{"formula": "HfZrN2", "sg": "Pmmn", "case": "+2% equibiaxial strain in (001)", "xc": "PBE", "calculated bandgap energy [eV]": 0.0}
{"formula": "Tl2TeI6", "sg": "Fm-3m", "xc": "LDA", "remark": "doubtful", "hole eff. mass (directional harmonic avg.) [m_0]": 0.642}
{"formula": "Ti6Co16Ge7", "sg": "Fm-3m", "xc": "PBE", "maximum site-projected spin moment [μB]": 0.000}
{"formula": "Sr2MgMoO6", "sg": "Fm-3m", "xc": "PBE", "calculated bandgap energy [eV]": 2.1, "expt.": "Sr2MgMoO6 (I4/m): band gap = 2.7 eV (powder, diffuse reflectance)"}